{"compound": "Fe5Al2B", "space_group": "No. 140", "method": "r2SCAN meta-GGA", "formation energy per atom [eV/atom]": -0.10}
{"compound": "Cs3VF8", "space_group": "P63mc", "method": "r2SCANh", "formation energy per atom [eV/atom]": -3.03}
{"compound": "LiGe2N3", "space_group": "Cmc21", "method": "optB86b-vdW", "formation energy per atom [eV/atom]": -0.45}
{"compound": "CaF2-type CoSi2", "method": "r2SCAN meta-GGA", "formation energy per atom [eV/atom]": -0.40, "measured": "formation enthalpy -24.6 kcal/mol (298 K)"}
{"compound": "ordered Ba0.25Sr0.75TiO3", "space_group": "No. 107", "method": "r2SCANh", "formation energy per atom [eV/atom]": -3.46}
{"compound": "melilite-type Ba2ZnGe2O7", "method": "r2SCAN meta-GGA", "formation energy per atom [eV/atom]": -2.38}
{"compound": "Lu6UO12", "space_group": "R-3", "method": "HSE06 hybrid DFT", "formation energy per atom [eV/atom]": -3.65}
{"compound": "ordered CdSnSb1.5P0.5", "space_group": "No. 5", "method": "r2SCAN+rVV10", "formation energy per atom [eV/atom]": -0.06}
{"compound": "Tl2SiSe3", "space_group": "P-1", "method": "r2SCAN meta-GGA", "formation energy per atom [eV/atom]": -0.57}
{"compound": "CsCl-type IrGa", "space_group": "No. 221", "method": "r2SCAN meta-GGA", "formation energy per atom [eV/atom]": -0.43, "measured": "formation enthalpy -86.6 kJ/mol (give or take 0.019, by direct synthesis calorimetry)"}
{"compound": "Th2Se5", "space_group": "No. 60", "method": "r2SCAN+rVV10", "formation energy per atom [eV/atom]": -1.80}
{"compound": "CaNb2O4", "space_group": "No. 57", "method": "HSE06 hybrid DFT", "formation energy per atom [eV/atom]": -2.79}